ZrSe2 (P4/nmm), As substituting for Se (8-fold site), 1 in 16 by GFN1-xTB (tight binding) -> calculated HOMO-LUMO energy gap ΔE$_{HL}$ 0.000 eV
Ra2MgSb2 (Ibam), Ge substituting for Sb, 1 in 12 by r²SCAN -> calculated HOMO-LUMO energy gap ΔE$_{HL}$ 0.311 eV
NiTl2OsO6 (Fm-3m), Cr substituting for Ni, 1 in 4 by r²SCAN (remark: not the ground state) -> calculated HOMO-LUMO energy gap ΔE$_{HL}$ 0.000 eV
cubic MoRb4S4 (P-43m) by HSEsol -> calculated HOMO-LUMO energy gap ΔE$_{HL}$ 1.529 eV, maximum spin magnetic moment on a single atom 1.509 μ_B
PtSnTi$_2$S$_8$ (P3m1, no. 156), neutral tin-on-sulfur antisite (site 5 of 8), 36-atom cell by r2SCAN+rVV10 -> calculated HOMO-LUMO energy gap ΔE$_{HL}$ 0.000 eV
Bi$_2$ZnRa$_2$ (C2/c, no. 15), neutral zinc self-interstitial, 30-atom cell by GGA-PBEsol -> calculated HOMO-LUMO energy gap ΔE$_{HL}$ 0.062 eV
AlGa$_5$InSb$_7$ (Cm, no. 8), germanium-on-antimony substitution (site 4 of 7), 1 in 21 by GGA-PBEsol -> calculated HOMO-LUMO energy gap ΔE$_{HL}$ 0.000 eV
Cu$_2$SO$_5$ (C2/m, no. 12) by HSE -> calculated HOMO-LUMO energy gap ΔE$_{HL}$ 3.050 eV, maximum spin magnetic moment on a single atom 0.778 μ_B; vs expt.: ordered moment = 0.86 μB (monoclinic dolerophanite, for Cu, 1.5 K, neutron powder diffraction)
MoZrO$_5$ (C2/c, no. 15), chlorine-on-oxygen substitution (site 2 of 3), 1 in 20 by DD-r2SCANH -> calculated HOMO-LUMO energy gap ΔE$_{HL}$ 3.293 eV, total magnetic moment per cell 1 μ_B
Sn6Ge3Si5 (Cm) by r²SCAN -> calculated HOMO-LUMO energy gap ΔE$_{HL}$ 0.000 eV
AgAlSnSe4 (I-4), Cl substituting for Se, 1 in 20 by GGA-PBEsol -> calculated HOMO-LUMO energy gap ΔE$_{HL}$ 0.056 eV
barium zirconate (I4/mcm, no. 140), palladium-on-zirconium substitution, 1 in 6 by MVS -> calculated HOMO-LUMO energy gap ΔE$_{HL}$ 1.270 eV